First-principles data

- silver cobalt oxide (R-3m), (11-20)-oriented surface, 8.5 Å film: PBEsol CBM depth below vacuum 4.5 eV
- VTaC₂ (vanadium tantalum carbide) (P4/mmm): SevenNet-l3i5 (machine-learned potential) lowest Γ-point phonon frequency excluding acoustic modes (imaginary reported as negative) 113.0 cm-1
- CoNiGeSi (Pmc2₁), (010)-oriented surface, 17.5 Å film: LDA (remark: doubtful: it includes the strain energy of another functional's geometry) specific surface energy 2.5 J m⁻²
- SrCdSbF (P4/nmm), (100)-oriented surface, 6.6 Å film: HSE06@PBE computed band-gap energy 0.6 eV
- ordered Cs₁.₅Rb₀.₅PtCl₆ (P-4m2): r2SCAN crystallographic density Dx 4.003 g/cm³, average nearest-neighbor distance 2.623 Å, unit-cell edge length a 7.254 Å, lattice parameter c 10.24 Å, average distance between Cs and its 12 nearest neighbours 3.643 Å, average distance between Rb and its 12 nearest neighbours 3.602 Å
- wurtzite aluminum antimonide, (10-10)-oriented surface, 3.8 Å film: HSE06@PBE computed minimum direct energy gap 2.716 eV; vs experiment: bulk AlSb (cubic): smallest direct gap = 2.3 eV (4.2 K, at the Γ point)
- antimony trisulfide (R-3m), neutral Sb monovacancy, under -0.5% of biaxial strain in the (0001) plane, 35-atom cell: PBE+D3(BJ) mean radial displacement of the defect's first coordination shell (positive outward) 0.049 Å, max. displacement of host atoms 0.128 Å
- HfGeTi₂O₈ (I-4m2): SevenNet-l3i5 (machine-learned potential) V/N 12 Å³/atom
- Ge₂N₂O (Cmc2₁), (010)-oriented surface, 5.8 Å film: WC valence band maximum below the vacuum level 6.3 eV
- ordered GeS₀.₅Te₀.₅ (Cm), P-on-S substitution, under -2% of biaxial strain in the (100) plane ({0001} on the underlying hexagonal axes), 1 in 9: PBEsol unit-cell edge length a 7.265 Å, lattice parameter b 3.902 Å, lattice parameter c 6.664 Å, average distance from the dopant site to its 3 nearest neighbors 2.499 Å, volume change per atom 0.240 %
- ordered WGe₀.₅Si₀.₅ (P-6m2), (11-20)-oriented surface, 9.4 Å film: PBEsol density of states within about 0.2 eV of the Fermi energy 0.549 states/eV per atom
- bismuth oxyselenide (I4/mmm), (101)-oriented surface, 7.4 Å film: SevenNet-l3i5 (machine-learned potential) specific surface energy 0.4 J m⁻²
- alpha-GeSe (Pnma), sheet, 3 layers: LDA valence band maximum below the vacuum level 4.5 eV; vs experiment: GeSe (orthorhombic (GeS-type, Pnma)): ionisation energy = 5.47 eV (photoemission)
- bronze-phase titanium dioxide, (001)-oriented surface, 6.3 Å film: PBE CBM depth below vacuum 4.3 eV; vs experiment: TiO2 (phase not stated): electron affinity = 4.1 eV (from conduction band minimum versus vacuum)
- ordered Mo₀.₅W₀.₅Te₂ (C2/m), 2D sheet, 4 layers: LDA valence band maximum below the vacuum level 5.0 eV
- Ru2CoNiAl4 (R-3m), Mn substituting for Ru, 1 in 8: SCAN density of states within about 0.4 eV of the Fermi energy 0.268 states/eV per atom